Computed values

With r2SCAN+U, we obtain for monoclinic Li2Al2VO5 [P2/c, No. 13] a G-modulus of 116 GPa and a Young's modulus (Y) of 282 GPa. With HSE, we obtain for Tl8HfTi3O20 [Pm] a calculated band gap of 1.8 eV. Calculations on orthorhombic TaMoO4 [Cmmm, No. 65] with r²SCAN yield a net magnetization of 0.0 μB per atom. Calculations on monoclinic (NH4)2CsAgZn4F12 [Pm, No. 6] with r²SCAN yield a self-trapping energy for holes of 1.98 eV and a hole polaron level above the VBM of 4.17 eV. Calculations on Rb2GdScO4 [Pbcm] with r²SCAN yield a ΔEf of -2.9 eV per atom. With r²SCAN, we obtain for hexagonal LiCo3B2 (21-31) [P6/mmm, No. 191] a surface energy per unit area of 2.0 J m-2. With a learned potential, on a structure that the potential relaxed and DFT didn't, we obtain for NbMoNi6 [P-6m2] a mean atomic volume of the structure optimised with a machine-learned potential and not with DFT of 11.86 Å³/atom, an energy of formation ΔEf from a machine-learned interatomic potential at the geometry optimized with that potential rather than DFT of -0.136 eV per atom and a machine-learned force field energy above the hull of competing phases (MLFF-optimised geometry, not optimised by DFT) of 39 meV per atom. With r2SCAN+rVV10, we obtain for CsTmCdTe3 [Cmcm] a bulk modulus of 23 GPa. Calculations on orthorhombic Mn3Ta7O20 [Cmmm, No. 65] with r²SCAN yield a G-modulus of 89 GPa and a Young's modulus (Y) of 234 GPa. With r²SCAN, we obtain for tetragonal Ga3BAs4 [I-42m, No. 121] a bulk modulus of 85 GPa. Calculations on tetragonal ReAuAlSi [P4/nmm, No. 129] with r²SCAN yield a bulk modulus of 198 GPa. With HSE, we obtain for monoclinic Sr3GaSb3 [P21/c, No. 14] a calculated band gap of 0.8 eV. With r²SCAN, we obtain for trigonal LiAlP2Se6 [P-31c, No. 163] a calculated band gap of 2.4 eV. With r²SCAN, we obtain for orthorhombic FeNi2Te [Cmcm, No. 63] a bulk modulus of 79 GPa. With r²SCAN, we obtain for tetragonal TiCu4 [I4/m, No. 87] a ΔEf of -0.1 eV per atom. When TiCu4 (Pnma) is measured, the formation enthalpy is -27.65 kJ/mol (calorimetry). With HSE, we obtain for Tl2Ag7Zn16Al7Te32 [P-42m] a ΔEf of -0.5 eV per atom.